First-principles data

V6W3Mo [P21/m], no spin
functional: r2SCAN meta-GGA
shear modulus: 41.1 GPa
Young modulus: 117 GPa

δ′-SrSiO3 [P21/c]
functional: r2SCAN meta-GGA
ρ: 3.98 g/cm^3
ΔE vs. competing phases: 26 meV/atom
crystal binding energy relative to isolated atoms: 6.24 eV/atom
experimental value: SrSiO3 (hexagonal SrSiO3): density 3.65 g/cm³ (single crystal)

KBBr3 [P2_1/c]
functional: r2SCAN meta-GGA
K_0: 12 GPa

Nb2V3Si [P6_3/mmc]
functional: r2SCAN meta-GGA
net magnetic moment μ: 0.00 μ_B/atom

TiTa2C3 [P-3m1]
functional: isotropic Eliashberg theory in r2SCAN
T_c obtained from the isotropic Eliashberg equations with the r²SCAN functional: 6.3 K

ZrSnO4 (310) [Cmmm]
functional: r2SCAN meta-GGA
γ_surf: 1.46 J/m^2

Zr2Mo2C3 [C2/m], double counting: fixed, bands: pbesol, kelvin: 600
functional: PBEsol+DMFT at 600 K with a fixed double counting, paramagnetic
gap in the paramagnetic DMFT spectral function: 0.0 eV
DFT+DMFT mass enhancement factor: 1.08
electronic specific heat coefficient γ per formula unit from dynamical mean-field theory: 8.6 mJ/(mol K²)
largest dynamically screened local magnetic moment along a single axis in the paramagnetic phase (DMFT): 0.13 Bohr magnetons
largest DMFT instantaneous on-site magnetic moment (z component): 1.74 Bohr magnetons

Ce3OsSi (131) [Fmmm]
functional: r2SCAN meta-GGA
γ_surf: 1.03 J/m^2

MgZnSeS [P3m1]
functional: r2SCAN+rVV10
net magnetic moment μ: 0.00 μ_B/atom

Li4Sr3P4 [Immm]
functional: r2SCAN+rVV10
ΔE_f: -1.10 eV/atom

NdRhIn2 [Cmcm]
functional: r2SCAN, quasi-harmonic to first order
r²SCAN linear thermal expansion coefficient α_c at room temperature: 16.6 ppm/°C

Ti2VO4 [C2/m]
functional: r2SCANh
computed minimum direct energy gap: 1.62 eV
ρ: 4.56 g/cm^3
ΔE vs. competing phases: 28 meV/atom

MgVO3 [Cmcm]
functional: the RPA on formation and cohesion (on r2SCAN's orbitals)
remark: from bcc V and O2 molecules
E_f (RPA): -2.71 eV/atom

HfV2O6 [Pbcn]
functional: HSE06 hybrid DFT
remark: the magnetic order is undecided
largest atomic magnetic moment: 0.75 Bohr magnetons
volume magnetization μ_0M: 0.26 T
energy by which FM order is favored over the best competing order: 0.0 meV per magnetic atom

TlYSe2 (0001) [R-3m]
functional: r2SCAN+rVV10
valence band maximum below the vacuum level: 4.22 eV

Ge2Se3 [P21/c]
functional: HSE06 hybrid DFT
computed minimum direct energy gap: 1.31 eV
computed band gap including spin-orbit coupling: 1.15 eV
experimental value: Ge2Se3 (amorphous): optical gap 1.8 eV

C5H8S2 [P2_1/c]
functional: r2SCAN+D4
volume: 9.8 Å³/atom
experimental value: volume 10.20 Å³/atom (173 K, diffraction)

Cu2CoSiO5 [C2/m], double counting: fixed, bands: pbesol, kelvin: 600
functional: PBEsol+DMFT at 600 K with a fixed double counting, paramagnetic
gap in the paramagnetic DMFT spectral function: 2.12 eV
largest dynamically screened local magnetic moment along a single axis in the paramagnetic phase (DMFT): 2.83 Bohr magnetons
largest DMFT instantaneous on-site magnetic moment (z component): 2.86 Bohr magnetons

InO(OH) [Pmn21]
functional: r2SCAN+rVV10
K_0: 139 GPa

TiVC [I-42d]
functional: r2SCAN meta-GGA
volume: 12.0 Å³/atom

Os2Ge3 [P-4c2]
functional: G0W0@r2SCAN
lowest direct r2SCAN+G0W0 bandgap: 1.19 eV
smallest vertical gap minus band gap by single-shot GW on r2SCAN orbitals: 0.00 eV

Y2CSe [P6_3/mmc]
functional: r2SCAN meta-GGA
ΔE_f: -1.40 eV/atom

Sr16Fe16O47 [I4/mmm]
functional: PBEsol+DMFT at 600 K
relative spectral weight of the magnetic ions at the poorer edge of that gap: 0.00 %

C15 CaAl2 (211) [Fd-3m]
functional: r2SCAN meta-GGA
γ_surf: 1.03 J/m^2